Simulation summary

With HSE06 hybrid DFT, we obtain for Hg3S2Te (space group C2, no. 5) a calculated band gap of 1.22 eV.
Calculations on ScInCS (space group P3m1) with PBE+D3(BJ) yield a calculated band gap of 1.02 eV.
With GW (G₀W₀@PBE), we obtain for InAl2P3 (space group P3m1) (+1% uniaxial strain along [1-100]) a calculated band gap of 1.85 eV.
When LiZnPS4 (I-4) at ambient pressure is measured, the band gap is 3.38 eV (powder, optical gap). With HSE06@PBE, we obtain for LiZnPS4 (space group I-4) (at 1 GPa) a calculated band gap of 3.76 eV.
With DFT (PBEsol), we obtain for FeSbO4 (space group Cmmm, no. 65) (under uniaxial strain of +1.2% in the [010] direction) a calculated band gap of 0.31 eV.
With HSE06 hybrid DFT, we obtain for a free-standing 2D crystal of ordered Ge0.5Sn0.5S0.5Se1.5 (cell parameters taken from TiSnSSe3) a calculated band gap of 0.71 eV.
With revTPSS, we obtain for CuRuNb2 (space group P4/mmm, no. 123) a calculated band gap of 0.00 eV.
In experiments on CuCl (F-43m), the band gap is 3.4 eV (direct). Calculations on wurtzite CuCl (space group P63mc) with HSE06 hybrid DFT yield a calculated band gap of 2.49 eV.
With rev-vdW-DF2, we obtain for MoTiTe4 (space group P-3m1, no. 164) (-3% biaxial (0001) strain at constant perpendicular cell length) a calculated band gap of 0.00 eV.
With r2SCAN meta-GGA, we obtain for Sn2AuNi (space group P-3m1, no. 164) (cell parameters taken from PtAuSn2) a calculated band gap of 0.00 eV.
In experiments on ZnSe (F-43m), the band gap is 2.58 eV (sphalerite, at Γ). With PBEsol0, we obtain for sphalerite ZnSe a calculated band gap of 2.71 eV.
As measured, unstrained InN (P63mc) has a band gap of 0.7 eV (photoluminescence). With DFT (PBEsol), we obtain for rock-salt InN (cell parameters taken from ZrN) a calculated band gap of 0.45 eV.
With DFT (PBE), we obtain for NbRb3S4 (space group I-42m, no. 121) (cell parameters taken from Rb3NbSe4) a calculated band gap of 2.45 eV.
Measurements on SnO2 (rutile, P42/mnm) find a band gap of 3.5 eV. With HSE06@PBE, we obtain for SnO2 (space group P6222, no. 180) a calculated band gap of 3.66 eV.
As measured, PbSrO3 (Pnma) has a band gap of 1.76 eV (optical). Calculations on PbSrO3 (space group Pm-3m, no. 221) with AM05 yield a calculated band gap of 0.00 eV.
As measured, B6P (R-3m) has a band gap of 3.35 eV. With HSE06@PBE, we obtain for B6P (space group R-3m, no. 166) a calculated band gap of 3.21 eV.
With HSE06@PBE, we obtain for ordered Sn0.25Si0.75O2 (space group C2, no. 5) (-1.2% (001) biaxial strain) a calculated band gap of 5.40 eV.
Calculations on GeSi2N4 (space group Cc, no. 9) (-2.25% biaxial (001) strain at constant perpendicular cell length) with mBJ yield a calculated band gap of 5.09 eV.
Calculations on In2Zn3Si3N8 (space group Pm, no. 6) (under uniaxial strain of -1.5% in the [100] direction) with HSE06@PBE yield a calculated band gap of 2.03 eV.
Calculations on Ga4NPAs2 (space group Cm, no. 8) with DFT (PBE) yield a calculated band gap of 0.00 eV.
Calculations on Ga2ZnS4 (space group I-42m, no. 121) with HSE06@PBE yield a calculated band gap of 3.14 eV.
With HSE03, we obtain for FeRuBi2O6 (space group R3, no. 146) (remark: doubtful: the run may have ended in a false, metastable or unconverged electronic or spin state) a calculated band gap of 0.00 eV.
Calculations on Zn3HgTe4 (space group P-43m) (P-42m order) with HSE06@PBE yield a calculated band gap of 1.57 eV.
In the lab, unstrained CdSe (zincblende, F-43m) shows a band gap of 1.7 eV (300 K). Calculations on zinc-blende CdSe (space group F-43m) (-0.75% biaxial strain in the (111) plane) with PBEsol0 yield a calculated band gap of 1.79 eV.